Simulation summary

crystal  symmetry  system  functional  remark  result  observed
Sc2YSe3  P-3m1, trigonal  -  DFT-PBEsol  -  near-Fermi-level density of states (DOS, window half-width ≈ 0.2 eV) 0.551 states/eV per atom  -
CuNpPO  P4/nmm, tetragonal  uniaxial [001] strain of +1.6%  PET-OMat-S (machine-learned potential)  -  average volume per atom 14.6 Å³ per atom  unstrained CuNpPO (P4/nmm): volume 14.57 Å³/atom (100 K, diffraction)
Bi-IV  Cmce  -  optPBE-vdW  -  near-Fermi-level density of states (DOS, window half-width ≈ 0.2 eV) 0.553 states/eV per atom  -
Al4Ga3InAs8  C2, monoclinic  -  revTPSS  -  orientationally averaged effective hole mass (harmonic average) 0.176 m0  -
Ag3PS4  Pmn21  -3.6% uniaxial strain along [010], other dimensions held  mTASK  -  calculated Eg^dir 2.725 eV  unstrained Ag3PS4 (Pmn21): band gap 2.43 eV (powder, diffuse reflectance)
Ga3LiAs2Se2  P-4m2, tetragonal  -  DFT-r2SCAN  -  elastic Debye temperature θD 290.1 K  -
Y6As2SbBi3  C2/m  at 3 GPa  DFT-PBEsol  -  average volume per atom 26.6 Å³ per atom  -
ZnPdRuBa2  Imm2, orthorhombic  -  SOGGA11  -  near-Fermi-level density of states (DOS, window half-width ≈ 0.2 eV) 0.641 states/eV per atom  -
CdCa2SeO6  Fm-3m, cubic  -  BEEF-vdW  -  average volume per atom 12.9 Å³ per atom  -
ZnLi4P2  R-3m, rhombohedral  -  DFT-PBEsol  -  average volume per atom 17.7 Å³ per atom  -
Ag2RhSrF8  I-4m2, tetragonal  -  DFT-r2SCAN  -  average volume per atom 13.6 Å³ per atom  -
ordered Ga0.375Al0.625As  P1, triclinic  -  DFT-r2SCAN  -  average volume per atom 22.8 Å³ per atom  -
NbTaSe  P4mm, tetragonal  -  MS2  doubtful: it includes the strain energy of another functional's geometry  formation energy from the elements -0.52 eV/atom  -
ScC2  C2/m  -  DFT-PBEsol  -  formation energy from the elements -0.33 eV/atom  -
In2Cu2Rh4BC  I4/mmm, tetragonal  -  DFT-PBEsol  -  near-Fermi-level density of states (DOS, window half-width ≈ 0.2 eV) 0.326 states/eV per atom  -
Ni8RhW2  C2/m, monoclinic  -  DFT-HSE06  -  calculated VBM–CBM gap 0.00 eV  -
Fe6W2SiGe3  I4mm, tetragonal  -  MACE-MPA-0 (machine-learned potential)  -  elastic constant C44 107.3 GPa; Poisson's ratio (Voigt–Reuss–Hill average) 0.326; longitudinal acoustic velocity (polycrystalline average) 5.478 km/s; isotropic aggregate VS 2.781 km/s; elastic Debye temperature θD 407.7 K  -
Ca6SO2Cl6  P-31m  -  rVV10  -  orientationally averaged effective hole mass (harmonic average) 1.200 m0; Voigt–Reuss–Hill shear modulus 14.56 GPa; VRH Young's modulus 37.72 GPa; elastic constant C11 73.30 GPa; elastic constant C12 29.27 GPa  -
wurtz-kesterite ZnAg2SiS4  -  P = 6 GPa  DFT-r2SCAN  -  average volume per atom 19.3 Å³ per atom  -
stannite InMn2CuSe4  -  uniaxial [110] strain of -0.5%  vdW-DF-C09  -  maximum atom-resolved spin moment 4.433 μB  -
oxygen difluoride  Pnma, orthorhombic  P = 4 GPa  r2SCAN+D3(BJ)  doubtful  electron effective mass 1.62 m0  -
OsSc2LiO6  P21/c, monoclinic  +1% equibiaxial strain in (001)  DFT-r2SCAN  -  lattice parameter a 5.100 Å; cell parameter along the b axis 5.390 Å; cell parameter along the c axis 9.037 Å; D_calc 6.003 g/cm^3; mean distance to the closest neighbouring atom 1.994 Å; shortest Li nearest-neighbour distance 1.982 Å  -
TiFe4Si3  P4/mmm, tetragonal  -1% equibiaxial strain in (001)  MACE-MPA-0 (machine-learned potential)  -  average volume per atom 10.7 Å³ per atom  -
C12H8N2Te4  P-1, triclinic  -1% equibiaxial strain in (001)  rVV10  -  average volume per atom 13.0 Å³ per atom  -
Mn2Rb4O5  C2/c, monoclinic  -  PBE+U  -  maximum atom-resolved spin moment 3.900 μB  -
C3H12GaN  R3m, rhombohedral  P = 8 GPa  HSE06+D3  -  calculated VBM–CBM gap 6.52 eV  -
AgCo4  I4/m  +3% biaxial strain in the (001) plane, other dimensions held  DFT (LDA)  -  near-Fermi-level density of states (DOS, window half-width ≈ 0.2 eV) 1.063 states/eV per atom; spin polarisation of the electronic states near the Fermi level -69.04 %; maximum atom-resolved spin moment 1.669 μB  -
Pb4AlCu3Ca2  P-4m2, tetragonal  -  DFT-r2SCAN  -  formation energy from the elements -0.16 eV/atom  -
BaSrLa2N2O2  R3m  R3m order with 30% unlike pairs  DFT-HSE06  -  D_calc 6.091 g/cm^3; mean distance to the closest neighbouring atom 2.548 Å; lattice parameter a 3.764 Å; cell parameter along the c axis 75.03 Å  -
Sn2Pt3NiLa4  Cm, monoclinic  -  DFT-r2SCAN  -  average volume per atom 24.7 Å³ per atom  -
β-tellurium trioxide  -  uniaxial [0001] strain of -0.8%  DFT-r2SCAN  -  average volume per atom 11.5 Å³ per atom  unstrained TeO3 (R-3c): volume 11.35 Å³/atom (diffraction)
Sc2Ge2O7  Fd-3m  on the lattice of Sc2Ti2O7  DFT-r2SCAN  -  calculated VBM–CBM gap 4.02 eV  -